Calculations on orthorhombic ScTaNb₂Mn₂ in Imm2 (-3% biaxial strain parallel to (001)) with PBEsol yield an average volume per atom of 15.5 Å³ per atom.
With PBEsol, we obtain for tetragonal K₂AgFeH₆ in P4/mmm a magnetization M of 0.22 μ_B/atom.
Calculations on zinc-blende AlP (uniaxial strain ε = -1.5% along [110]) with PBEsol yield a strain-induced change in total energy of 1.816 meV per atom and a uniaxial stress σ (positive in tension) of -1.896 GPa.
With LDA, we obtain for FeB-type TiSi (uniaxial strain ε = +1% along [010]) an a-axis length of 6.379 Å, a b-axis lattice constant of 3.629 Å, a lattice parameter c of 4.923 Å, a crystallographic density Dx of 4.426 g/cc, a mean nearest-neighbour distance of 2.456 Å and a shortest center-to-vertex distance in the Si coordination polyhedron of 2.387 Å. Measurements on TiSi (Pnma) find a = 6.55, b = 3.64, c = 4.99 Å (published cell of synthetic TiSi, on the paper's own axes). Measurements on unstrained TiSi (orthorhombic, Pnma) find a density of 4.34 g/cm³ (printed as specific gravity).